First-principles data

| Compound | Space group | Case | measured | Method | Remark | Result |
|---|---|---|---|---|---|---|
| CsLiP2Zn2 | P-3m1 | - | - | DFT-r2SCAN | - | formation energy -0.56 eV per atom |
| MnAl | P4/mmm | - | - | mBEEF | - | net magnetic moment 1.67 μB per atom |
| CGa2NV4 | P-3m1 | - | - | DFT-r2SCAN | doubtful: the average over energy may be far from the value at the Fermi level itself, and can even change the other way | density of states within about 0.2 eV of the Fermi level 0.600 states/eV per atom |
| Ag2CdSe2SiTe2 | C2 | - | - | HLE16 | - | mean electron effective mass 0.18 electron masses |
| stannite-type Cu2HgSiTe4 | - | +1% (110) biaxial strain | - | DFT-PBEsol | - | volume 27.6 Å³ per atom |
| Al2NbRh4Ti | Pmm2 | at the lattice parameters of TiNbCo4Al2 | - | GAM | doubtful: the average over energy may be far from the value at the Fermi level itself, and can even change the other way | density of states within about 0.2 eV of the Fermi level 0.637 states/eV per atom |
| AsMn2 | P4/nmm | +1% uniaxial deformation along [100] | - | PET-OMat-S (machine-learned potential) | without LO-TO splitting | highest zone-center phonon frequency 307 cm⁻¹ |
| Ca2LiNS | P4/mmm | - | - | PET-MAD-S 1.6+D3(BJ) (machine-learned potential) | - | bulk modulus 70 GPa |
| Al3As2Sb | Imm2 | +4.5% (010) biaxial strain | - | PET-OMat-S (machine-learned potential) | - | mean lattice thermal conductivity at 300 K 25.61 W/(m K); mean lattice thermal conductivity at 300 K with a single isotope of each element 26.00 W/(m K) |
| ordered Mg0.5Zn0.5Ag | P4/mmm | - | Mg0.5Zn0.5Ag (Fm-3m): volume 16.78 Å³/atom (diffraction) | DFT-PBEsol | - | volume 16.3 Å³ per atom |
| Li2STe3Tl2 | C2 | -0.5% (001) biaxial strain | - | GW (G0W0 from r2SCAN) | - | theoretical smallest direct gap 1.540 eV |
| YRh2Ga2C | Fmmm | - | - | DFT-r2SCAN | - | volume 16.7 Å³ per atom |
| InMnSn | P4/nmm | - | - | PET-OMat-S (machine-learned potential) | - | bulk modulus 55 GPa |
| AlFe6Ge | P4/mmm | - | - | DFT-r2SCAN | without LO-TO splitting | highest zone-center phonon frequency 358 cm⁻¹ |
| 2H-TaS2 | P63/mmc | +1.5% biaxial strain in the (0001) plane | unstrained TaS2 (2s, P63/mmc): a = 3.315, c = 12.1 Å; unstrained TaS2 (hexagonal, P63/mmc): density 6.86 g/cm³ | r2SCAN+D3(BJ) | - | lattice constant a 3.370 Å; lattice constant c 12.05 Å; density 6.867 g/cm³; mean distance to the nearest neighbour 2.479 Å; shortest distance from Ta to its first shell of neighbours 2.479 Å; longest distance from Ta to its first shell of neighbours 2.479 Å |
| AlLiPdTi | F-43m | - | - | vdW-DF-cx | - | formation energy -0.55 eV per atom |
| epsilon-Cu3Sn | Pmmn | - | - | TM | - | density of states within about 0.2 eV of the Fermi level 0.271 states/eV per atom |
| Ti6O | P-31m | +2% uniaxial strain along [11-20] | - | DFT (LDA) | - | density of states within about 0.2 eV of the Fermi level 0.775 states/eV per atom; energy relative to the unstrained cell 2.850 meV/atom; uniaxial stress, positive in tension 2.776 GPa |
| SbSc2Se | P4/mmm | - | - | DFT-HSE06 | - | elastic constant C13 27.62 GPa; elastic constant C33 182.1 GPa; elastic constant C44 35.87 GPa; Poisson's ratio (Hill average) 0.243; longitudinal speed of sound in a polycrystal 5.228 km/s; transverse speed of sound in a polycrystal 3.044 km/s |
| Na2O4Te | I4/mmm | - | Na2O4Te (Pbcn): volume 13.22 Å³/atom (diffraction) | DFT-PBEsol | - | volume 13.3 Å³ per atom |
| 2H delafossite AgAlO2 | - | - | - | PET-OMAD-S (machine-learned potential) | - | shear modulus (Hill average) 63.13 GPa; Young's modulus (Hill average) 168.0 GPa; energy relative to the R-3m structure 0.21 meV/atom; Poisson's ratio (Hill average) 0.330 |
| ScHfRuFe | F-43m | - | - | DFT-r2SCAN | - | volume 15.8 Å³ per atom |
| CSi3 | P63mc | - | - | DFT-PBEsol | - | resistivity from phonons at 300 K (in the basal plane) 30.48 μΩ cm; resistivity from phonons at 300 K (along c) 64.53 μΩ cm; electron-phonon coupling constant λ 0.377; electrons' mean free path at 300 K 7.762 nm |
| BGaP2 | P-4m2 | +2.4% (110) biaxial strain | - | WC | - | theoretical band gap 0.00 eV |